Computed values

According to Tersoff (force field), tetragonal SiC3 (P-4m2) has an atomic volume of 8.8 Å3/atom.
According to optB88-vdW, Y4SbAsS3 (P-6m2) has an atomic volume of 26.3 Å3/atom.
At the DFT (PBEsol) level, orthorhombic silver magnesium gallium sulfide AgMg2GaS4 (Pmn21) shows an atomic volume of 21.8 Å3/atom.
According to MACE-MPA-0 (machine-learned potential), Zn2SnGeO6 (Ima2) has an atomic volume of 16.5 Å3/atom.
At the DFT (PBE) level, rhombohedral scandium gallium oxide ScGaO3 (R3c) shows an atomic volume of 11.0 Å3/atom.
According to rigid-ion Morse (force field), monoclinic ordered Zr0.5Ti0.5O2 (P2/c) has an atomic volume of 12.8 Å3/atom.
At the PET-OMAD-S (machine-learned potential) level, orthorhombic niobium nitride Nb4N3 (Fmmm) shows an atomic volume of 11.7 Å3/atom.
At the DFT (LDA) level, rhombohedral Mg-Ga-Al compound MgGaAl14 (R-3m) shows an atomic volume of 16.4 Å3/atom.
According to PBE+D3(BJ), tetragonal copper tin oxide CuSnO2 (P4mm) has an atomic volume of 15.6 Å3/atom.
At the DFT (PBEsol) level, rhombohedral potassium silver copper oxide KAgCu6O4 (R-3m) shows an atomic volume of 15.1 Å3/atom.
At the MACE-MPA-0+D3(BJ) (machine-learned potential) level, Y3Sc2InN6 (P2/m) shows an atomic volume of 13.2 Å3/atom.
According to PET-OMat-S (machine-learned potential), trigonal Ga2In4PSb5 (P3m1) has an atomic volume of 32.7 Å3/atom.
According to DFT (PBEsol), rhombohedral ordered In0.5Ga0.5Te (R-3m) has an atomic volume of 26.8 Å3/atom.
At the PET-OMat-S (machine-learned potential) level, trigonal CrAgK3SeO8 (P3m1) shows an atomic volume of 17.0 Å3/atom.
According to MEAM (force field), B20 AlPt (P213) has an atomic volume of 14.5 Å3/atom.
At the PET-OMAD-S (machine-learned potential) level, rhombohedral Hf-Ru compound HfRu (R-3m) shows an atomic volume of 16.5 Å3/atom. When HfRu (Pm-3m) is measured, the volume is 16.90 Å³/atom (diffraction).
According to DFT (PBEsol), WC-type niobium nitride has an atomic volume of 10.6 Å3/atom. Measurements on it find a volume of 10.44 Å³/atom (diffraction).
According to r2SCAN+rVV10, rhombohedral Sb2STe2 (R3m) has an atomic volume of 29.6 Å3/atom.
According to PET-OMat-S (machine-learned potential), cubic iridium silicide IrSi2 (Fm-3m) has an atomic volume of 15.6 Å3/atom.
According to SevenNet-l3i5 (machine-learned potential), rhombohedral ordered In0.5Al0.5As0.5Sb0.5 (R3m) has an atomic volume of 29.9 Å3/atom.
According to DFT (LDA), monoclinic ordered Ta0.5Nb0.5As0.5P0.5 (Cm) has an atomic volume of 16.0 Å3/atom.
According to DFT (PBE), CuAu-ordered Ga2AsP (P-4m2) has an atomic volume of 22.2 Å3/atom.
At the DFT (r2SCAN) level, monoclinic Mg3STe2 (C2/m) shows an atomic volume of 23.3 Å3/atom.
According to PET-OMat-S+D3(BJ) (machine-learned potential), orthorhombic chromium(II) iodide has an atomic volume of 31.8 Å3/atom. Experimentally, CrI2 (Cmc21) has a volume of 33.43 Å³/atom (diffraction).
At the DFT (PBEsol) level, monoclinic Ta-Nb-V compound Ta10NbV (C2/m) shows an atomic volume of 17.3 Å3/atom.
According to MACE-MPA-0 (machine-learned potential), Ru4GeSn3 (R3) has an atomic volume of 16.7 Å3/atom.
According to DFT (PBEsol), orthorhombic vanadium carbide (VC) (Immm) has an atomic volume of 8.7 Å3/atom. Experiment gives VC (Fm-3m) a volume of 9.14 Å³/atom (diffraction).
According to DFT (PBEsol), monoclinic manganese pyrovanadate (Mn2V2O7) (C2/m) has an atomic volume of 12.0 Å3/atom. When it is measured, the volume is 12.85 Å³/atom (diffraction).
According to DFT (PBE), Th2S3-type titanium(III) oxide has an atomic volume of 9.2 Å3/atom. In experiments on Ti2O3 (R-3c), the volume is 10.44 Å³/atom (diffraction).
According to MACE-MPA-0+D3(BJ) (machine-learned potential), cubic aluminum nitride (AlN) (F-43m) has an atomic volume of 10.5 Å3/atom. Experimentally, AlN (P63mc) has a volume of 10.43 Å³/atom (diffraction).
According to PET-OMat-S (machine-learned potential), hexagonal tantalum niobium nitride Ta2NbN3 (P-62c) has an atomic volume of 11.6 Å3/atom.
According to DFT (PBE), cubic Si7C (P-43m) has an atomic volume of 17.5 Å3/atom.